Calculated properties

We ran r2SCAN+U on BaY2CoO5 (space group Pnma) and found that its calculated Eg^dir is 2.69 eV.

We ran r²SCAN on LaYZn2As2O2 (space group P4mm) and found that its calculated Eg^dir is 1.14 eV.

When Cu3Zn(OH)6Cl2 (space group R-3m) is calculated with r²SCAN, the calculated Eg^dir is 1.41 eV.

We ran r²SCAN on liberite (BeLi₂SiO₄) and found that its calculated Eg^dir is 7.18 eV.

When wulfenite (PbMoO4) (space group I41/a) is calculated with r²SCAN, the calculated Eg^dir is 3.13 eV and the calculated band gap with SOC is 2.86 eV.

We ran r2SCAN+rVV10 on AuAs₂F₁₂ (space group P1̄, #2) and found that its calculated Eg^dir is 1.61 eV and its calculated band gap with SOC is 1.44 eV.

We ran r²SCAN on MgCa₃O₄ (space group Cmmm, #65) and found that its calculated Eg^dir is 4.55 eV.

When Tb7RhBr12 (space group R-3) is calculated with r2SCAN+rVV10 (remark: 4f levels left out), the calculated Eg^dir is 0.18 eV.

We ran r²SCAN on Sc₂Ba₃O₅F₂ (space group I4/mmm, #139) and found that its calculated Eg^dir is 4.65 eV.

When K2InMoF6 (space group Pmmn) is calculated with r2SCAN+U+rVV10, the calculated Eg^dir is 3.40 eV.

We ran r²SCAN on SnSr₂F₈ (space group C2/m, #12) and found that its calculated Eg^dir is 5.47 eV and its calculated band gap with SOC is 5.47 eV.

We ran r2SCAN+rVV10 on CdHg₂Se₂S (space group Cmc2₁, #36) and found that its calculated Eg^dir is 0.09 eV and its calculated band gap with SOC is 0.00 eV.

We ran r²SCAN on PtPbF₆ (space group R3̄m, #166) and found that its calculated Eg^dir is 2.72 eV and its calculated band gap with SOC is 2.12 eV.

We ran r2SCAN+rVV10 on AgBSe2 (space group P-1) and found that its calculated Eg^dir is 1.12 eV.

We ran r2SCAN+U on Cr₂Mn₃Si₃O₁₂ garnet and found that its calculated Eg^dir is 3.28 eV.

When beta-GaNaO₂ is calculated with r²SCAN, the calculated Eg^dir is 3.56 eV.

We ran r2SCAN+U on CrMnLaSr₃O₈ (space group Amm2, #38) and found that its calculated Eg^dir is 2.17 eV.

We ran r²SCAN on Sr4Al6O12(SO4) (space group I-43m) and found that its calculated Eg^dir is 4.62 eV.

Experiment gives NbSrO2N (perovskite, I4/mcm) a band gap of 1.8 eV (powder, UV-vis diffuse reflectance spectroscopy). When NbSrO₂N (space group Ima2, #46) is calculated with r²SCAN, the calculated Eg^dir is 1.90 eV.

We ran r2SCAN+U on Al9CrO12(BO3)2 (space group P1) and found that its calculated Eg^dir is 3.98 eV.

When In₂Fr₃Br₉ (space group R3̄c, #167) is calculated with r2SCAN+rVV10, the calculated Eg^dir is 2.96 eV, the calculated band gap with SOC is 2.92 eV and the calculated SOC-corrected minimum direct gap is 2.92 eV.

We ran r2SCAN+rVV10 on In₂Te₂Se (space group I4₁md, #109) and found that its calculated Eg^dir is 1.49 eV and its calculated band gap with SOC is 1.35 eV.

We ran r2SCAN+rVV10 on SnZnSbAs (space group R3m, #160) and found that its calculated Eg^dir is 0.34 eV and its calculated band gap with SOC is 0.00 eV.

When AgHg2InS4 (space group I-42m) is calculated with r2SCAN+rVV10, the calculated Eg^dir is 0.22 eV and the calculated band gap with SOC is 0.20 eV.